Calculated properties

r2SCAN run on L12 HfAl3 (Pm-3m) finished: K_0 = 115 GPa
PBEsol run on B2 TiRh (Pm-3m) (remark: doubtful: the cell is unstable against strain in DFT) finished: c11 = 160.5 GPa, c12 = 230.7 GPa, c44 = 66.54 GPa
HSE06@PBE run on boron nitride (BN) (Fmm2), (010)-plane biaxial strain: -3.6%, cell clamped out of plane finished: theoretical band-gap energy = 4.8 eV; vs measured: unstrained BN (hexagonal, P63/mmc): band gap 6.0 eV
PBEsol run on BaPbZr2O6 (Pmm2), (100)-plane biaxial strain: +3%, cell clamped out of plane finished: energy relative to the unstrained structure = 22.91 meV/atom, ⟨σ_∥⟩ (tension positive) = 7.694 GPa
SCAN run on O3-NaCoO2 (R-3m), at 10 GPa finished: theoretical band-gap energy = 2.4 eV
SevenNet-l3i5+D3(BJ) (machine-learned potential) run on gray As (R-3m), -1.2% uniaxial strain along [1-100] (remark: without LO-TO splitting) finished: top zone-centre optical mode = 238 cm^-1; vs measured: unstrained As (R-3m): highest zone-centre phonon 255.7 cm⁻¹ (single crystal, Raman scattering at room temperature)
SevenNet-l3i5 (machine-learned potential) run on AlV3O6 (Pm) (remark: doubtful: it relaxed to a cell whose proportions differ from the given one's by over 8%) finished: K_0 = 160 GPa
PBEsol run on ordered Sn0.2Si0.8C (R3m), biaxial ε_∥ = +2.4%, (11-20) plane finished: relative change in the (11-20) interplanar spacing = -0.789 %
PBE0@PBE run on Bi2Te2Se, nanosheet, -0.8% in-plane biaxial strain (remark: doubtful: the k-points may have missed a band edge, or a crossing of bands) finished: theoretical band-gap energy = 2.0 eV
vdW-DF-cx run on Ca2PH (P3m1) finished: lowest q = 0 optical phonon frequency ν_opt (minus sign if imaginary) = 156.6 cm^-1
PBE run on TiTaMo2 (Fm-3m) finished: theoretical band-gap energy = 0.0 eV
MACE-MPA-0 (machine-learned potential) run on Mg2Zn2S3Se (P3m1), biaxial ε_∥ = +2.4%, (10-10) plane finished: energy relative to the unstrained structure = 7.795 meV/atom, ⟨σ_∥⟩ (tension positive) = 2.255 GPa
PBEsol run on Li6BiAsO8 (P2) finished: crystal density = 5.042 g/cm^3, avg. NN distance r_NN = 1.961 Å, unit-cell edge length a = 5.088 Å, length of lattice vector b = 6.076 Å, c = 5.107 Å, lattice angle β of the conventional cell = 108.9 deg
PBEsol run on barium monoferrite (BaFe2O4) (P6322) finished: unit-cell edge length a = 5.298 Å, c = 8.886 Å, crystal density = 4.812 g/cm^3, avg. NN distance r_NN = 1.964 Å; vs measured: BaFe2O4 (hexagonal, P63/mmc): density 4.78 g/cm³ (298 K, X-ray)
LAK run on Mg2SnSiO6 (R3) finished: effective mass of electrons = 0.39 m_e
r2SCAN run on SnSi3C2Ge2 (Cm), -1% biaxial strain in the (001) plane finished: unit-cell edge length a = 11.52 Å, length of lattice vector b = 3.584 Å, c = 6.368 Å, crystal density = 4.756 g/cm^3, avg. NN distance r_NN = 2.051 Å, shortest center-to-vertex distance in the Si coordination polyhedron = 1.884 Å
PBE run on Na5AgF6 (P2/m), [100] axis strained uniaxially by +2.4% finished: effective mass of electrons = 0.69 m_e
r2SCAN run on ordered Ge0.5Si0.5O2 (Fmmm), under 8 GPa pressure finished: longest O–X distance (X = first-shell neighbor) = 1.694 Å, change in cell volume = -6.005 %
LAK run on TiVFe2 (P4/mmm) (remark: doubtful: it includes the strain energy of another functional's geometry) finished: enthalpy of formation = 0.1 eV per atom
PBE0@PBE run on Nb4SiSe4, sheet (remark: doubtful: the step to a band edge, which was taken from another method's bands, may not hold here) finished: ionisation energy = 5.6 eV
PBEsol run on InYAl2N4 (P3m1) finished: theoretical smallest valence-to-conduction band gap at the same k-point = 1.350 eV
PBEsol run on chalcopyrite copper gallium telluride (I-42d) finished: c33 = 79.10 GPa, c44 = 35.77 GPa, Hill-averaged Poisson ratio = 0.294, longitudinal wave speed c_L in a polycrystal = 3.909 km/s, polycrystalline shear wave velocity = 2.110 km/s, Θ_D (elastic) = 234.4 K; vs measured: longitudinal speed of sound 3.98 km/s (roughly, by ultrasonic pulses), transverse speed of sound 2.115 km/s (polycrystal, ultrasonic pulse-echo), Debye temperature 183 K (chalcopyrite)
PBEsol run on Nb2CN (R-3m), biaxial ε_∥ = +1.5%, (10-10) plane finished: theoretical band-gap energy = 0.0 eV
PBE+U run on CsRbCo2F8 (P4/nmm) finished: unit-cell edge length a = 7.880 Å, c = 6.355 Å
rev-vdW-DF2 run on thortveitite-type lutetium pyrosilicate, at the lattice parameters of Sc2Si2O7 finished: theoretical smallest valence-to-conduction band gap at the same k-point = 4.966 eV; vs measured: unstrained Lu2Si2O7 (C2/m): optical gap 7.15 eV (10 K, exciton peak in synchrotron VUV luminescence excitation)
rev-vdW-DF2 run on ScB2N3 (Amm2), at the lattice parameters of AlB2N3 finished: avg. NN distance r_NN = 1.475 Å, average distance from the Sc site to its 3 nearest neighbors = 1.875 Å
PET-OMat-S (machine-learned potential) run on cubic barium zirconate, at 8 GPa, starting from the R3m structure finished: enthalpy relative to the Pm-3m phase = -0.68 meV/atom
r²SCAN+D3(BJ) run on LiCuCl2 (R-3m), under 12 GPa pressure finished: theoretical band-gap energy = 3.3 eV
LDA run on Mg3SeTe2 (Imm2), biaxial ε_∥ = +0.75%, (010) plane finished: V/N = 30 Å3/atom
WC run on In2GaSb3 (P3m1), +3% biaxial strain in the (10-10) plane finished: D(E) averaged from about 0.2 eV below to about 0.2 eV above E_F = 0.038 states/eV per atom
PBEsol run on FeNiB (Ima2) finished: V/N = 9 Å3/atom
PET-OMAD-S (machine-learned potential) run on ordered Ga0.8In0.2As (R3m) finished: lowest q = 0 optical phonon frequency ν_opt (minus sign if imaginary) = 34.66 cm^-1